| Crystal | Symmetry | System | Method | Remark | Result | lab value |
|---|---|---|---|---|---|---|
| potassium sodium selenide (K<sub>5</sub>NaSe<sub>3</sub>) | P-62m | - | DFT (PBEsol) | - | calculated density 2.364 g/cc; mean nearest-neighbour (NN) spacing 3.055 Å; lattice constant a 8.875 Å; average distance from the K site to its first coordination shell 3.411 Å | - |
| ordered Cs<sub>0.5</sub>Rb<sub>0.5</sub>Fe<sub>2</sub>As<sub>2</sub> | C2/m | antiferromagnetic order between adjacent (110) planes | SCAN | - | mean density of states in a window of roughly ±0.2 eV centred on E<sub>F</sub> 0.332 states/eV per atom; highest spin magnetic moment among all atomic sites 2.559 μB | - |
| MgSn3Zn2O6 | P4mm | on the lattice of CdSn3Zn2O6 | hybrid DFT (HSE06) | - | calculated lowest direct band-gap energy E<sub>dir</sub> 1.514 eV | - |
| CaMnBi<sub>2</sub> intermetallic | P4/nmm | applied [110]–[001] shear of +4.5% | PW91 | not the ground state | net magnetic moment μ 1.04 μB per atom | - |
| copper bromide (CuBr) | Pa-3 | at p = 2 GPa | PET-OMAD-S (machine-learned potential) | without LO-TO splitting | highest Γ-point phonon frequency 210 1/cm | CuBr (F-43m) at ambient pressure: highest zone-centre phonon 138 cm⁻¹ (single crystal, 80 K, Raman) |
| cesium iron manganese oxide (CsFeMnO<sub>4</sub>) | Cm | - | DFT (r2SCAN) | - | calculated lowest unoccupied minus highest occupied band energy on the Brillouin-zone sampling grid (can exceed the band gap, 0 if smaller than 0.1 eV) 0.54 eV | - |
| gallium germanide (Ga<sub>3</sub>Ge<sub>2</sub>) | R-3m | using the Sn<sub>3</sub>Ge<sub>2</sub> cell parameters | rVV10 | doubtful: a control may not isolate what it is meant to, or may not be quite as described | mean nearest-neighbour (NN) spacing 2.924 Å; average distance from the Ga site to its 12 nearest neighbors 3.425 Å | - |
| hafnium tin sulfide (HfSnS<sub>4</sub>) | P-4m2 | at p = 3 GPa | MACE-MPA-0 (machine-learned potential) | - | volume per atom 20.9 Å^3/atom | - |
| body-centered cubic Mg | - | - | DFT (PBE) | doubtful | mean nearest-neighbour (NN) spacing 3.094 Å; average distance from the Mg site to its 6 nearest neighbors 3.094 Å | - |
| tin antimonide (Sn<sub>3</sub>Sb<sub>4</sub>) | P6<sub>3</sub>/m | - | DFT-LDA | - | incompressibility 19 GPa | - |
| cubic CsPbF<sub>3</sub> | Pm-3m | (001)-plane biaxial strain: -1.5% | DFT-LDA | - | calculated E<sub>g</sub> 2.36 eV | - |
| ordered VWSe<sub>3.5</sub>Te<sub>0.5</sub> | P3m1 | - | r2SCAN+rVV10 | - | mean density of states in a window of roughly ±0.4 eV centred on E<sub>F</sub> 0.224 states/eV per atom; spin polarisation near the Fermi level -18.38 %; highest spin magnetic moment among all atomic sites 1.096 μB | - |
| TaSiC<sub>2</sub> | P-4m2 | - | PET-OMat-S (machine-learned potential) | - | formation energy 0.15 eV atom⁻¹ | - |
| MoRu intermetallic | P-6m2 | (0001) in-plane biaxial strain of -3.6%, no out-of-plane cell relaxation | MACE-MPA-0 (machine-learned potential) | without LO-TO splitting | highest Γ-point phonon frequency 226 1/cm | - |
| MnHgSSe | P3m1 | at p = 0.5 GPa | DFT (PBEsol) | - | calculated E<sub>g</sub> 0.00 eV | - |
| palladium nickel silicide (PdNiSi<sub>4</sub>) | R-3m | - | PET-OMat-S (machine-learned potential) | doubtful: it relaxed to a cell whose proportions differ from the given one's by over 8% | lowest optical-branch frequency at the BZ center (negative for an imaginary mode) 60.22 1/cm | - |
| lead mercury telluride (Pb<sub>3</sub>Hg<sub>2</sub>Te<sub>5</sub>) | C2/m | (100)-plane biaxial strain: -1.2% | DFT (PBEsol) | - | lattice constant a 14.75 Å; lattice parameter b 4.402 Å; lattice parameter c 10.68 Å; calculated density 9.072 g/cc; mean nearest-neighbour (NN) spacing 3.069 Å; shortest Pb–neighbor distance in the first coordination shell 3.162 Å | - |
| Co<sub>2</sub>NCl | P3m1 | using the Co<sub>2</sub>NBr cell parameters | DFT (r2SCAN) | - | net magnetic moment μ 1.00 μB per atom | - |
| LiBiTiSnO<sub>6</sub> | R3 | +0.75% [11-20] uniaxial strain | DFT (r2SCAN) | - | lattice parameter c 27.69 Å; calculated density 6.614 g/cc; mean nearest-neighbour (NN) spacing 2.001 Å; shortest Li–neighbor distance in the first coordination shell 2.096 Å; distance from Li to its farthest first-shell neighbor 2.542 Å; average transverse strain -0.112 % | - |
| gold phosphide (Au<sub>2</sub>P<sub>3</sub>) | C2/m | - | SevenNet-0 (machine-learned potential) | - | formation energy -0.15 eV atom⁻¹ | formation enthalpy -97.5 kJ/mol (one of two discordant reported values) |
| niobium tungsten molybdenum selenide (NbWMo<sub>2</sub>Se<sub>8</sub>) | Pmm2 | (010)-plane biaxial strain: -1.5% | GFN1-xTB (tight binding) | - | volume per atom 18.4 Å^3/atom | - |
| 1T-TiSe<sub>2</sub> | - | - | PBE+D3(BJ) | - | lattice constant a 3.481 Å; lattice parameter c 5.850 Å; calculated density 5.568 g/cc; mean nearest-neighbour (NN) spacing 2.541 Å; shortest Ti–neighbor distance in the first coordination shell 2.541 Å; distance from Ti to its farthest first-shell neighbor 2.541 Å | a = 3.528, c = 6.003 Å, density 5.26 g/cm³ (hexagonal) |
| ordered FeS<sub>0.5</sub>Te<sub>0.5</sub> | - | isolated sheet, uniaxial strain of +1.2% in the sheet plane, transverse to the shortest primitive vector | DFT (PBEsol) | doubtful | total energy per atom referenced to zero strain 0.079 meV/atom; in-plane uniaxial stress (+ tensile, − compressive) -0.149 N/m | - |
| NiCoPt2 | Cmmm | +2% biaxial strain in the (010) plane | DFT (PBEsol) | - | mean density of states in a window of roughly ±0.2 eV centred on E<sub>F</sub> 1.293 states/eV per atom; mean carrier speed at the Fermi energy 2.888 10⁵ m/s; spin polarisation near the Fermi level -60.61 %; highest spin magnetic moment among all atomic sites 1.907 μB; total energy per atom referenced to zero strain 10.08 meV/atom; average in-plane normal stress (+ tensile, − compressive) 5.989 GPa | - |